Simulation summary

ordered Cd0.5Zn0.5Te (P3m1, No. 156), (11-20) facet, film thickness 6.7 Å by GGA-PBE → specific surface energy 0.2 J m⁻²
β-Ge3N4 (P63/m), (0001) surface, 6.2 Å film by HSE06@PBE → electron affinity (EA) 4.7 eV
Na4H3F (P4/mmm), (110) surface, 7.2 Å film by HSE06@PBE → calculated minimum vertical band gap 4.397 eV
BiNa3O4 (I-42m, No. 121) by LDA → calculated minimum vertical band gap 1.609 eV [observed: BiNa3O4 (monoclinic, P2/c): band gap = 2.61 eV (powder)]
MgSiO3 (C2/m, No. 12) by GGA-PBE → harmonic mean of the directional hole effective masses 2.658 m_e
InScZnO4 (R3m), neutral F interstitial, 28-atom cell by r²SCAN → largest host-atom relaxation distance 0.292 angstrom
Al4CuAu (Cmme, No. 67) by PET-MAD-S 1.6 (machine-learned potential) → formation energy from the elements -0.1 eV atom⁻¹
Cd3SSe2 (Cm, No. 8), neutral cadmium vacancy (site 1 of 6), vs. pure elements, 36 atoms/cell by r²SCAN+D3(BJ) (remark: doubtful: it includes the strain energy of another functional's geometry) → defect formation enthalpy ΔH_f 4.1 eV
SnSb2Te4 (R-3m, No. 166), sheet, layer number N = 1 by HSE06 → calculated minimum vertical band gap 0.967 eV
Al2Ga2Sb3As (Cm, No. 8) by GGA-PBE → mean interatomic distance between antimony and its 4 nearest neighbouring atoms 2.676 angstrom, mean interatomic distance between arsenic and its 4 nearest neighbouring atoms 2.542 angstrom
NaKGeF6 (F-43m, No. 216), (1 1 0) facet, film thickness 8.8 Å by revPBE+D3(BJ) → electron affinity (EA) 2.9 eV
PdAg2H2 (I4/mmm, No. 139) by HSE06 → calculated energy band gap 0.0 eV
AlGaInP3 (P3m1, No. 156), neutral gallium-on-phosphorus antisite defect (next to 1 Al and 3 Ga), 24 atoms/cell by GGA-PBEsol → calculated largest spacing between adjacent energy levels near the Fermi level 0.313 eV, calculated E_LUMO − E_HOMO 0.000 eV
t-ZrO2, (1 0 0) facet, film thickness 5.4 Å by vdW-DF → specific surface energy 1.7 J m⁻² [observed: ZrO2 (tetragonal, P42/nmc): mean surface energy = 0.9 J/m² (nanostructure, surface enthalpy, nanocrystalline samples, area from XRD crystallite size, oxide melt solution calorimetry)]
MgZn4S5 (I-4), (100) surface, 12.8 Å film by r²SCAN+rVV10 → VBM depth below vacuum 6.3 eV
Ti2CSi (Imm2, No. 44), (1 0 0) facet, film thickness 4.4 Å by GGA-PBEsol → electron work function 4.3 eV